How well do first-principles methods describe Cs2CdSn3Se8 (P212121)?

Band gap
- expt.: 2.16 eV (orthorhombic)
- calculated, r2SCAN with spin-orbit coupling, on the r2SCAN+rVV10 structure: 1.48 eV
- calculated, rev-vdW-DF2: 0.94 eV
- calculated, r2SCAN0, on the r2SCAN+rVV10 structure: 2.88 eV
- calculated, HSE06, corrected for spin-orbit coupling: 2.27 eV
- calculated, LDA: 0.86 eV
- calculated, optB88-vdW: 0.94 eV
- calculated, HSE06 with spin-orbit coupling, on the r2SCAN+rVV10 structure: 1.93 eV
- calculated, r2SCAN: 1.68 eV
- calculated, PBE: 1.32 eV
- calculated, AM05: 1.41 eV
- calculated, r2SCANh: 2.29 eV
- calculated, PBE0: 3.00 eV
- calculated, HSE06: 2.33 eV
- calculated, PBEsol: 1.04 eV

Density
- expt.: 4.845 g/cm³ (orthorhombic, X-ray)
- calculated, r2SCAN+rVV10: 4.85 g/cm³

Volume
- expt.: 33.44 Å³/atom (293 K, diffraction)
- calculated, r2SCAN: 35.44 Å³/atom
- calculated, optB86b-vdW: 33.26 Å³/atom
- calculated, BEEF-vdW: 38.16 Å³/atom
- calculated, HSE06: 37.18 Å³/atom
- calculated, HSE06+D3: 31.87 Å³/atom
- calculated, AM05: 36.72 Å³/atom
- calculated, PBEsol: 33.03 Å³/atom
- calculated, PBE0: 37.02 Å³/atom
- calculated, vdW-DF-cx: 32.68 Å³/atom
- calculated, vdW-DF2: 37.9 Å³/atom
- calculated, rev-vdW-DF2: 33.47 Å³/atom
- calculated, PBE: 37.81 Å³/atom
- calculated, LDA: 30.72 Å³/atom
- calculated, optB88-vdW: 33.95 Å³/atom